Simulation summary

formula & symmetry & system & theory & remark & result & expt. \\
\hline
orthorhombic ordered Cd₀.₇₅Zn₀.₂₅Te & Amm2 & - & vdW-DF-C09 & - & calculated bandgap energy 0.8 eV & - \\
K2CaCdSb2 & P-4m2 & +2.4% uniaxial strain along [100], other dimensions held & PET-MAD-S 1.6 (machine-learned potential) & - & E_strain 2.729 meV per atom; uniaxial stress σ (positive in tension) 1.046 GPa & - \\
rhombohedral Co₂NiGe₂ & R3m & - & GGA-PBEsol & - & lowest ω_opt(Γ) (< 0 if imaginary) 133.3 cm⁻¹ & - \\
4H-ZnS & P63mc & - & HSE06 & - & calculated direct band gap 3.442 eV & band gap 3.85 eV (4H) \\
monoclinic calcium triphosphide & C2/m & on the lattice of BaP3 & GGA-PBEsol & - & calculated direct band gap 0.838 eV & - \\
trigonal IrSF & P3m1 & at 4 GPa & rVV10 & - & cell volume per atom 15 Å3/atom & - \\
tetragonal SnGeSi₄ & I4̄m2 & +2.4% shear strain between [110] and [001] & r²SCAN & - & lowest ω_opt(Γ) (< 0 if imaginary) 86.01 cm⁻¹ & - \\
tetragonal Ti₃NbMoGe₃ & P4mm & - & HSE06 & - & cell volume per atom 16 Å3/atom & - \\
tetragonal Ag₂ZnCl₄ & I4̄2m & - & GFN1-xTB (tight binding) & without LO-TO splitting & highest Γ-point phonon frequency 264 cm⁻¹ & - \\
orthorhombic ordered Mg₀.₅Hg₀.₅Te & Pmn2₁ & - & r²SCAN & - & effective mass of electrons 0.11 m_e & - \\
Ag4Li2InGa & P4/mmm & - & LDA & - & near-Fermi-level density of states (DOS, window half-width ≈ 0.2 eV) 0.282 states/eV per atom & - \\
cubic Sr₂AuAs & Fm3̄m & on the lattice of Ca2AuAs & M06 & - & calculated bandgap energy 1.2 eV & - \\
γ-TiCu & P4/nmm & +1.2% biaxial strain in the (100) plane & r²SCAN & - & near-Fermi-level density of states (DOS, window half-width ≈ 0.2 eV) 0.591 states/eV per atom; mean carrier speed at the Fermi energy 3.906 10⁵ m/s; E_strain 2.353 meV per atom; ⟨σ_∥⟩ (tension positive) 2.045 GPa & - \\
tetragonal CrMoPt₈ & P4/m & - & r²SCAN & - & net spin moment 0.2 Bohr magnetons per atom & - \\
Sc3SbS3 & Cm & - & r²SCAN & - & effective mass of electrons 3.63 m_e & - \\
Ga2TaNbO8 & Cm & - & AM05 & doubtful & hole conductivity effective mass (directional harmonic mean) 2.558 m_e & - \\
orthorhombic Ru₂Cu₂Co & Immm & - & LDA & - & net spin moment 0.2 Bohr magnetons per atom & - \\
Al4Se3SCl4 & P1 & - & r2SCAN+D3(BJ) & - & hole conductivity effective mass (directional harmonic mean) 1.230 m_e; highest Gamma-point phonon wavenumber of the calculated cell 566.0 cm⁻¹; mixing enthalpy with respect to C2/m AlSCl and C2/m AlSeCl 1.900 meV per atom & - \\
rhombohedral ordered Ge₀.₅Si₃.₅C & R3m & -1% biaxial strain in the (0001) plane & OFR2 & - & cell volume per atom 16 Å3/atom & - \\
hexagonal potassium auride & P6̄m2 & - & GGA-PBEsol & - & cell volume per atom 36 Å3/atom & - \\
rhombohedral Sc₂SiTe & R3̄m & -1% biaxial strain in the (10-10) plane & r²SCAN & without LO-TO splitting & highest Γ-point phonon frequency 319 cm⁻¹ & - \\
trigonal CsNaHgF₆ & P312 & - & SevenNet-0 (machine-learned potential) & doubtful: the cell is unstable against strain in DFT & bulk modulus 16 GPa & - \\
orthorhombic Cu₅Ga & Cmmm & -1% biaxial strain in the (001) plane & HSE06 & - & calculated bandgap energy 0.0 eV & - \\
Cu2CdSnS2Se2 & C2 & - & GGA-PBEsol & - & formation energy from the elements -0.4 eV atom⁻¹ & - \\
rhombohedral ordered Mg₀.₅Zn₀.₅O & R3m & - & GW (G0W0@r2SCAN) & - & calculated bandgap energy 3.7 eV & Mg0.5Zn0.5O (alloy, P63mc): band gap 4.5 eV (film) \\
Ba2Ga2O5 & C2/m & - & GGA-PBEsol & - & calculated direct band gap 2.841 eV & - \\
orthorhombic AuAg & Pmmn & - & GGA-PBEsol & - & cell volume per atom 17 Å3/atom & - \\
BaAg2TiF8 & P2/m & at 8 GPa & HSE06 & - & calculated direct band gap 3.549 eV & - \\
tetragonal Mg₂Sc₂Au₃Zn & P4̄m2 & - & HSE06 & - & formation energy from the elements -0.6 eV atom⁻¹ & - \\
cubic magnesium telluride & F4̄3m & +2.4% uniaxial strain along [110], other dimensions held & LC-ωPBE & - & calculated direct band gap 7.659 eV & unstrained MgTe (zincblende, F-43m): band gap 3.4 eV (direct, low temperature) \\
trigonal ZrTaSe₂Te₂ & P3m1 & - & LAK & doubtful: it includes the strain energy of another functional's geometry & formation energy from the elements -0.8 eV atom⁻¹ & - \\
monoclinic InGaB₂P₃Sb & Cm & - & MACE-MPA-0 (machine-learned potential) & doubtful: it relaxed to a cell whose proportions differ from the given one's by over 8%; without LO-TO splitting & highest Γ-point phonon frequency 492 cm⁻¹ & - \\